Simulation summary

| compound | symmetry | case | observed | functional | remark | result |
|---|---|---|---|---|---|---|
| Zr3TiN | Pm-3m | - | - | PBEsol | - | density of states within about 0.2 eV of the Fermi level 0.979 states/eV per atom; shear modulus (Hill average) 83.16 GPa; Young's modulus (Hill average) 210.5 GPa; elastic constant C11 254.2 GPa; elastic constant C12 97.55 GPa; elastic constant C44 86.56 GPa |
| WPdPt | Cmcm | +2.4% isotropic strain within the (100) plane | - | r2SCAN | - | density of states within about 0.2 eV of the Fermi level 0.590 states/eV per atom; energy relative to the unstrained cell 29.66 meV/atom; mean in-plane stress, positive in tension 12.66 GPa |
| Heusler VFe2Si | - | P = 7.5 GPa | - | OFR2 | - | density of states within about 0.2 eV of the Fermi level 0.886 states/eV per atom; mean Fermi velocity 1.607 10⁵ m/s; spin polarisation near the Fermi level 87.22 %; largest spin moment on one atom 0.509 μB |
| CaCu4As2 | R-3m | shear strain of +4.5% between the [0001] and [1-100] directions | - | BEEF-vdW | - | density of states within about 0.2 eV of the Fermi level 0.172 states/eV per atom; energy relative to the unstrained cell 1.961 meV/atom; shear stress 0.869 GPa |
| Mg2PtAg | P4/mmm | - | - | HISS+SOC | doubtful | density of states within about 0.2 eV of the Fermi level 0.273 states/eV per atom |
| Sr2RhZn | Amm2 | - | - | r2SCAN | - | density of states within about 0.2 eV of the Fermi level 0.475 states/eV per atom; mean Fermi velocity 4.496 10⁵ m/s; Drude plasma energy (mean over directions) 3.470 eV; resistivity times mean free path, ρλ (mean over directions) 22.66 10⁻¹⁶ Ω m² |
| Cu2GeTe3 | Imm2 | - | - | PBEsol | - | density of states within about 0.2 eV of the Fermi level 0.178 states/eV per atom |
| Rh2PdGa | I4/mmm | - | - | LDA | - | density of states within about 0.2 eV of the Fermi level 1.229 states/eV per atom; mean Fermi velocity 2.359 10⁵ m/s |
| ScRuCoIn | F-43m | - | - | HSE06 | - | density of states within about 0.2 eV of the Fermi level 0.509 states/eV per atom; mean Fermi velocity 5.118 10⁵ m/s; shear modulus (Hill average) 77.65 GPa; Young's modulus (Hill average) 200.0 GPa; elastic constant C11 251.1 GPa; elastic constant C12 110.2 GPa |
| BaPtZnIn | R3m | +1.5% uniaxial deformation along [0001] | - | r2SCAN | - | density of states within about 0.2 eV of the Fermi level 0.400 states/eV per atom; mean Fermi velocity 5.484 10⁵ m/s; energy relative to the unstrained cell 1.001 meV/atom; uniaxial stress, positive in tension 0.889 GPa |
| MgPtCuPb | F-43m | - | - | PBEsol | - | density of states within about 0.2 eV of the Fermi level 0.285 states/eV per atom; mean Fermi velocity 8.219 10⁵ m/s; elastic constant C11 96.74 GPa; elastic constant C12 101.3 GPa; elastic constant C44 34.26 GPa |
| V5Cu | Cmmm | - | - | MVS | - | density of states within about 0.2 eV of the Fermi level 1.020 states/eV per atom |
| VFe2ZnN | P4/mmm | - | - | PBEsol | not the ground state | density of states within about 0.2 eV of the Fermi level 1.037 states/eV per atom; spin polarisation near the Fermi level 16.18 %; largest spin moment on one atom 0.506 μB |
| Ni2In-type MnCoGe | - | +2.4% isotropic strain within the (10-10) plane | MnCoGe (hexagonal Ni2In-type, P63/mmc): ordered moment 2.4 μB (for Mn, NMR) | TM | - | density of states within about 0.2 eV of the Fermi level 0.688 states/eV per atom; spin polarisation near the Fermi level -10.51 %; largest spin moment on one atom 3.347 μB |
| Cr4Zn | I4/m | - | - | PBEsol | - | density of states within about 0.2 eV of the Fermi level 0.847 states/eV per atom; shear modulus (Hill average) 83.46 GPa; Young's modulus (Hill average) 223.9 GPa; elastic constant C11 341.6 GPa; elastic constant C12 179.0 GPa; elastic constant C13 173.7 GPa |
| Ba2SrSc | P4mm | - | - | PBEsol | - | density of states within about 0.2 eV of the Fermi level 1.428 states/eV per atom; mean Fermi velocity 2.024 10⁵ m/s; shear modulus (Hill average) 9.18 GPa; Young's modulus (Hill average) 22.53 GPa; elastic constant C11 25.69 GPa; elastic constant C12 5.85 GPa |
| VAuAl | P63/mmc | - | - | r²SCAN+rVV10 | not the ground state | density of states within about 0.2 eV of the Fermi level 0.455 states/eV per atom; spin polarisation near the Fermi level 32.96 %; largest spin moment on one atom 2.291 μB |
| MgLaPd2Al | I-4m2 | - | - | MS2 | - | density of states within about 0.2 eV of the Fermi level 0.558 states/eV per atom |
| HfRhAu2 | P4/mmm | - | - | LDA | - | density of states within about 0.2 eV of the Fermi level 0.841 states/eV per atom; mean Fermi velocity 2.697 10⁵ m/s |
| Ti4TaCo3 | P4/mmm | +1.6% uniaxial deformation along [110] | - | WC | - | density of states within about 0.2 eV of the Fermi level 1.024 states/eV per atom; energy relative to the unstrained cell 1.540 meV/atom; uniaxial stress, positive in tension 2.457 GPa |
| GeSeS | P2/m | in the SiSeS lattice | - | rVV10 | - | density of states within about 0.2 eV of the Fermi level 0.229 states/eV per atom |
| Sr2AuGa3 | P-6m2 | - | - | MS2 | - | density of states within about 0.2 eV of the Fermi level 0.641 states/eV per atom |
| Cu2SnSb | R-3m | - | - | MS-PBEl | - | density of states within about 0.2 eV of the Fermi level 0.438 states/eV per atom; mean Fermi velocity 10.81 10⁵ m/s |
| Ti4C2SbP | P-6m2 | - | - | r²SCAN-L | - | density of states within about 0.2 eV of the Fermi level 0.517 states/eV per atom |